Calculated properties

1. NaCl-type LiI: BEEF-vdW (remark: without LO-TO splitting) top optical phonon 108 cm⁻¹ [experimental value: LiI (Fm-3m): highest zone-centre phonon = 144 cm⁻¹ (film, far-infrared transmission)]